PET-MAD-S 1.6 (machine-learned potential) predicts that TiCd2 in #129 has an enthalpy of formation of -0.04 eV atom⁻¹. BEEF-vdW gives AlBN2 in #31 a calculated energy gap of 4.51 eV. r2SCAN gives ordered Mg0.5Zn0.5Sc2O4 in #160 (remark: without LO-TO splitting) a highest optical phonon frequency at Γ of 683 cm⁻¹. r2SCAN predicts that BaPdTe2 in #119 has a B_0 of 51 GPa. LDA predicts that SnHfSi2O8 in P2/m has a calculated lowest direct band-gap energy E_dir of 2.030 eV. HSE12s gives Ti7GaN2 in #225 a calculated energy gap of 0.00 eV. GAM gives ordered YHf0.5Zr0.5Sb in #71 an average volume per atom of 25.2 Å³ per atom. HSE06 gives BaScCuSe3 in #63 (lattice fixed to that of BaScCuS3) a calculated lowest direct band-gap energy E_dir of 1.605 eV. vdW-DF gives Sr5CaGeO8 in Immm (remark: doubtful) an orientationally averaged effective hole mass (harmonic average) of 1.281 m0. r2SCAN gives HP3-SiS2 (-0.8% (110) biaxial strain) an average volume per atom of 22.1 Å³ per atom. As measured, unstrained SiS2 (I-42d) has a volume of 21.34 Å³/atom (diffraction). rVV10 predicts that MnAsS4 in C2/m has a B_0 of 42 GPa. HSE06 predicts that SrHSI in #186 has an average volume per atom of 30.8 Å³ per atom. SevenNet-0 (machine-learned potential) gives HfZr2NbN4 in #47 a VRH shear modulus G of 83.47 GPa, a Young's modulus E in the Hill approximation of 228.0 GPa, a ν (Hill average) of 0.365, a longitudinal acoustic velocity (polycrystalline average) of 6.652 km s⁻¹, an aggregate shear-wave velocity V_S of 3.063 km s⁻¹ and a Debye temperature Θ_D from the average sound velocity of 450.1 K. r2SCAN gives AgAu2Cu2 in C2/m an enthalpy of formation of -0.01 eV atom⁻¹. HISS+SOC gives Ba2SrNSb in #123 a calculated energy gap of 0.59 eV. rVV10 predicts that Ge2BiSbSe5 in #160 has a VRH shear modulus G of 13.64 GPa, a Young's modulus E in the Hill approximation of 36.29 GPa, an elastic stiffness c11 of 72.10 GPa, an elastic stiffness c12 of 29.00 GPa, an elastic stiffness c13 of 21.66 GPa and an elastic stiffness c33 of 43.83 GPa. r2SCAN gives Ca3Sc2O7 in #139 a volumetric mass density of 3.291 g/cc, an average nearest-neighbor distance of 2.135 Å, a cell parameter a of 4.054 Å, a unit-cell edge length c of 19.78 Å and a mean distance between the Ca site and its first-shell neighbors of 2.752 Å. PBEsol gives La2IrTe in #166 a lowest zone-center optical phonon frequency (negative if imaginary) of 76.70 cm⁻¹. PBEsol gives Cs2CaMgAs2 in #115 (remark: without LO-TO splitting) a highest optical phonon frequency at Γ of 242 cm⁻¹. LDA predicts that ordered Cs0.2K0.8H in #12 has a calculated lowest direct band-gap energy E_dir of 2.605 eV. PBEsol predicts that NaLaS2 in R-3m has an average volume per atom of 24.8 Å³ per atom. MS-PBEl gives ZrZnAl2 in #123 an average volume per atom of 16.9 Å³ per atom. HSE06 gives V2SiO5 in #141 (uniaxial [001] strain of -4.5%) a largest local magnetic moment (spin contribution) of 1.881 μB. r2SCAN+D3(BJ) predicts that RuSe2 in #12 (sheared by +2.4% between the [001] and [010] axes) (remark: without LO-TO splitting) has a highest optical phonon frequency at Γ of 326 cm⁻¹. PET-OMat-S (machine-learned potential) gives Sn7Si in R3m a lowest zone-center optical phonon frequency (negative if imaginary) of 24.81 cm⁻¹. SevenNet-l3i5 (machine-learned potential) predicts that La2GaGe in Fm-3m (remark: doubtful: the cell is unstable against strain in DFT) has a B_0 of 59 GPa. r2SCAN gives Ti4CN2 in I-4m2 an enthalpy of formation of -1.47 eV atom⁻¹. HSE06 gives LaFe2Ge2 in #139 (uniaxial [100] strain of -0.8%) (remark: without LO-TO splitting) a highest optical phonon frequency at Γ of 343 cm⁻¹. PBEsol gives K4SnPbSe2Te2 in #6 a calculated energy gap of 0.95 eV. PBEsol predicts that Zn3SnSe4 in I-42m has a static dielectric constant ε_0 of 13.6. HSE06 predicts that MgCd4ZnS6 in #156 has a calculated lowest direct band-gap energy E_dir of 2.506 eV. r2SCAN predicts that ordered Cd0.25Hg0.25Zn0.5Te in #82 has a lowest zone-center optical phonon frequency (negative if imaginary) of 33.49 cm⁻¹.